{"formula": "WAl3", "sg": "Pmm2, no. 25", "case": "neutral Al vacancy (site 1 of 3), 32 atoms/cell", "xc": "OFR2", "electronic DOS in a window of about ±0.4 eV centered on the Fermi energy [states/eV per atom]": 0.383}
{"formula": "BSeS", "sg": "P-1", "xc": "r²SCAN+D3(BJ)", "lattice parameter along the a axis [Å]": 4.125, "lattice parameter b [Å]": 5.692, "c lattice constant [Å]": 6.272}
{"formula": "K2SnBr4", "sg": "C2/m, no. 12", "case": "(100) surface, slab thickness = 12.4 Å", "xc": "mBEEF", "remark": "doubtful: it includes the strain energy of another functional's geometry", "E_surf [J/m²]": 0.10}
{"formula": "Mg4Co", "sg": "C2/c, no. 15", "case": "(001) surface, slab thickness = 15.6 Å", "xc": "HISS", "net magnetic moment μ [Bohr magnetons per atom]": 0.34}
{"formula": "WCo2Ni", "case": "(100) slab, t_film ≈ 9 Å, surface ∥ parent {110}_tet, Fe replacing the outermost Co", "xc": "DFT-HSE06", "computed VBM–CBM gap [eV]": 0.00}
{"formula": "BiSbSTe2", "sg": "Cm, no. 8", "xc": "rev-vdW-DF2", "hole effective mass (harmonic mean over directions) [m0]": 0.279}
{"formula": "Zr2NbSi2", "sg": "P4/mbm, no. 127", "case": "(100) surface, slab thickness = 10.3 Å", "xc": "HSEsol", "remark": "doubtful: it includes the strain energy of another functional's geometry", "E_surf [J/m²]": 2.92}
{"formula": "Zr2PbO2", "sg": "I4/mmm, no. 139", "case": "substitutional Hf impurity at the Zr site, Hf doping level: 25%", "xc": "WC", "electronic DOS in a window of about ±0.4 eV centered on the Fermi energy [states/eV per atom]": 0.451}
{"formula": "alpha-Zr2N2S", "case": "(11-20) surface, slab thickness = 7.2 Å", "xc": "TPSS", "valence band maximum below the vacuum level [eV]": 4.20}
{"formula": "Co6Al7Ga", "sg": "Pm, no. 6", "xc": "DFT-r2SCAN", "calculated density [g/cm³]": 5.732, "avg. NN distance rNN [Å]": 2.408, "lattice parameter along the a axis [Å]": 6.808, "lattice parameter b [Å]": 3.998, "c lattice constant [Å]": 6.928, "conventional-cell β [°]": 109.9}
{"formula": "YbBi2O4I", "sg": "P4/mmm, no. 123", "xc": "DFT-PBEsol", "cell volume per atom [Å³/atom]": 17.8, "experiment": "volume 17.92 Å³/atom (diffraction)"}
{"formula": "YbAuIn2", "sg": "Cmcm, no. 63", "case": "(001) surface, slab thickness = 7.5 Å", "xc": "DFT-r2SCAN", "remark": "doubtful", "electronic DOS in a window of about ±0.2 eV centered on the Fermi energy [states/eV per atom]": 0.508}